Within PET-OMAD-S (machine-learned potential), PdGe (P63/mmc, #194) is found to have a volume of 17 Å³/atom. Experimentally, PdGe (Pnma) has a volume of 15.75 Å³/atom (diffraction). Zr2PtCo3Si4 (P-4m2) was studied in HISS+SOC, where its volume equals 14 Å³/atom. SnInO3 (P-31m, #162) (biaxially strained by -2.4% in the (0001) plane) was studied in PBEsol+D3, where its volume equals 17 Å³/atom. Ni3Cu (Pmmn) was studied in EAM (force field), where its volume equals 11 Å³/atom.